Simulation summary

With HSE06, we obtain for Hf4PdPtNi2Si4 in Pm a polycrystalline shear wave velocity of 2.855 km/s and a θD^el of 367.1 K.

In experiments on TiO2 (Pbcn), the band gap is 3.18 eV (powder, nanostructure, valence-loss EELS and UV-VIS diffuse reflectance). Calculations on La substituting for Ti in TiO2-II in Pbcn (1 in 8) with SCAN0 yield a calculated widest DOS gap near the Fermi level EF of 2.237 eV, a total spin moment ms of the cell of 1 Bohr magnetons and a maximum local spin moment of 0.445 Bohr magnetons.

With r²SCAN+D3(BJ), we obtain for a neutral S vacancy (site 6 of 7) in Hf3TiS7Se in Cm (36-atom cell) a calculated widest DOS gap near the Fermi level EF of 0.799 eV and a calculated energy gap between occupied and unoccupied states of 0.068 eV.

With GAM, we obtain for a Ge dopant on a Sb site in cubic Cu₃SbS₄ in #215 (1 in every 4 substituted) an electronic DOS in a window of about ±0.4 eV centered on the Fermi energy of 0.471 states/eV per atom.

With r2SCAN, we obtain for a vanadium dopant on a Ta site in cubic double perovskite Ba₂HoTaO₆ (1 in every 4 substituted) a total spin moment ms of the cell of 16 Bohr magnetons and a maximum local spin moment of 3.881 Bohr magnetons.

With r2SCAN, we obtain for the (100) surface of ZrS in P4/nmm (12.5 Å film) a work function Φ of 3.21 eV.

Calculations on neutral Ti on the Al site (site 1 of 2) in trigonal Ti₂TaRu₆Al₃ in #164 (36-site supercell, all Δμ = 0 relative to the elemental phases) with r2SCAN yield a formation enthalpy of -0.19 eV.

Calculations on a (11-20) slab of rhombohedral InGa₄As₂Sb₃ in #160 (4.3 Å slab) with HSE06 yield a calculated minimum direct band gap of 2.013 eV.

With r2SCAN, we obtain for N substituting for S in LiLuS2 in R-3m (1 in 14) a substitution energy of 3.64 eV.

Calculations on cubic MgLaCuZn in #216 with r2SCAN yield a ΔEf of -0.23 eV atom⁻¹.

Calculations on a Be dopant on a S site (site 3 of 3) in monoclinic TiS₃ in #11 (1 in every 24 substituted) with PBEsol+DMFT yield a maximum PM-phase persistent d-shell moment of 0.244 Bohr magnetons and a maximum equal-time d-shell moment of 1.488 Bohr magnetons.

With PBEsol, we obtain for a (010) slab of orthorhombic Au₃In₅Sn in #44 (13.9 Å slab) a surface energy σ of 0.71 J m-2.

Calculations on a Ta dopant on a Zr site (next to 6 Hf and 6 Zr) in hexagonal HfZr₂ in #189 (6.25% Ta substitution) with HSE06 yield an electronic DOS in a window of about ±0.4 eV centered on the Fermi energy of 0.768 states/eV per atom.

Calculations on a (110) slab of MnP-type PdGe (4.5 Å slab) with PBEsol yield a surface energy σ of 1.35 J m-2.

With r²SCAN+rVV10, we obtain for a (001) slab of monoclinic CoVO₄ in #12 (17.8 Å slab) an E_vac − E_CBM of 5.57 eV.

With PBEsol, we obtain for the (100) surface of Ti2Au3 in P4/nmm (6.7 Å film) an electronic DOS in a window of about ±0.2 eV centered on the Fermi energy of 1.070 states/eV per atom, a spin polarization around the Fermi energy of 28.81 % and a maximum local spin moment of 1.021 Bohr magnetons.